First-principles data

Within r²SCAN+rVV10, La3As4 [No. 43] is found to have a net spin moment of 0.00 μ_B/atom. Within r²SCAN+rVV10, CoNbAs2 [No. 62] is found to have a net spin moment of 0.04 μ_B/atom. Cr3CsSe4 [No. 191] was studied in r2SCAN meta-GGA, where its volume per atom equals 30.3 A^3/atom. Within r2SCAN meta-GGA, Sn6IrRu [No. 2] is found to have a theoretical density of 9.27 g/cm3, a signed distance to the hull of all other phases (positive above) of 47 meV/atom, a crystal binding energy relative to isolated atoms of 4.26 eV per atom and a Fermi-level density of states of 0.36 per eV per atom. cerium vanadate [No. 12] was studied in HSE06 hybrid DFT, where its calculated smallest direct gap equals 2.27 eV, its theoretical density equals 4.61 g/cm3 and its signed distance to the hull of all other phases (positive above) equals 174 meV/atom. Experimentally, CeVO4 (I41/amd) has a band gap of 1.8 eV (powder, diffuse reflectance). Experimentally, CeVO4 (kusuite, tetragonal, I41/amd) has a density of 4.76 g/cm³. Within r2SCAN meta-GGA, AlRh2Mn4Ge [No. 107] is found to have a bulk modulus of 116 GPa. Within r2SCAN meta-GGA, IrMn2 (1 1 1) [No. 65] is found to have an electron work function of 4.25 eV. Y2BeO4 [Pnma] was studied in r2SCAN meta-GGA, where its bulk modulus equals 118 GPa.